First-principles data

| compound | space group | system | method | volume per atom [Å³/atom] | expt. |
|---|---|---|---|---|---|
| Hf1 O6 Pb2 Ti1 | Pmm2, No. 25 | - | DFT-PBE | 14 | - |
| iridium dioxide | P4<sub>2</sub>/mnm, No. 136 | +0.75% biaxial strain in the (001) plane | vdW-DF-C09 | 11 | unstrained IrO2 (P42/mnm): volume 10.68 Å³/atom (diffraction) |
| K1 Mg1 Sb1 | P4/nmm, No. 129 | - | DFT (LDA) | 30 | volume 31.65 Å³/atom (diffraction) |
| aluminium niobate | P-4m2, No. 115 | - | DFT-PBEsol | 10 | - |
| zinc gallium sulfide | I-42m, No. 121 | - | DFT-PBEsol | 20 | - |
| MoAs2 | C2/m | started as C2/m | DFT-PBEsol | 17 | MoAs2 (C2): volume 16.77 Å³/atom (diffraction) |
| Cd1 Hg3 Se1 Te3 | Pmm2, No. 25 | - | DFT-PBEsol | 33 | - |
| Ba2 O6 Sn1 Zr1 | P4/mmm, No. 123 | - | MACE-MPA-0 (machine-learned potential) | 15 | - |
| Pb3 Se4 Zn1 | R-3m, No. 166 | - | PET-MAD-S 1.6 (machine-learned potential) | 27 | - |
| Ca1 O7 Sr2 Ti2 | I4mm, No. 107 | +2.25% biaxial strain in the (100) plane | rigid-ion Morse (force field) | 13 | - |
| Ga1 In2 O6 Sc1 | R3, No. 146 | - | DFT-PBE | 12 | - |
| Cd1 Ni1 O4 | Amm2, No. 38 | - | PBE+D3(BJ) | 11 | - |